orthorhombic tantalum arsenide (TaAs) (Fdd2) by PET-OMAD-S (machine-learned potential) -> elastic constant C44 90.99 GPa, highest Gamma-point phonon wavenumber of the calculated cell 276.4 cm-1, Hill-averaged Poisson ratio 0.282, longitudinal sound speed in the polycrystalline material 4.919 km s⁻¹, isotropic aggregate VS 2.712 km s⁻¹, Debye temperature from elastic constants 349.4 K
Zn4Te3S (P-43m) by PET-OMAD-S (machine-learned potential) -> V/N 26 A^3/atom
B1 lead sulfide by PBEsol (remark: without LO-TO splitting) -> highest-frequency Γ mode without LO–TO splitting 69 cm-1 [measured: highest zone-centre phonon 65 cm⁻¹ (at 300 K)]
clausthalite (lead selenide), (111) in-plane biaxial strain of -1.5% by PBEsol -> energy relative to the unstrained structure 2.825 meV per atom, mean in-plane stress σ∥ (positive = tensile) -1.045 GPa
cubic CoTi2 (Fm-3m) by PBEsol -> near-Fermi-level density of states (DOS, window half-width ≈ 0.2 eV) 0.961 states/eV per atom, mean Fermi velocity ⟨vF⟩ 2.781 10⁵ m/s
LiAlGeO4 (I-4) by PBEsol -> lowest zone-center optical phonon frequency (negative if imaginary) 218.8 cm-1, one-third of the trace of the high-frequency dielectric tensor 2.856, mean phonon thermal conductivity κph at a temperature of 300 K 10.87 W/m-K, lattice thermal conductivity perpendicular to the c axis at 300 K 8.743 W/m-K, c-axis phonon thermal conductivity κph at T = 300 K 15.13 W/m-K, isotropic average of the lattice thermal conductivity tensor at 300 K in the absence of isotopic disorder 11.08 W/m-K
rhombohedral Ba2NF (R-3m) by SevenNet-l3i5 (machine-learned potential) -> E_f -1.8 eV/atom
tetragonal HfRuPtSi2 (I-4m2) by PET-OMAD-S (machine-learned potential) -> B0 200 GPa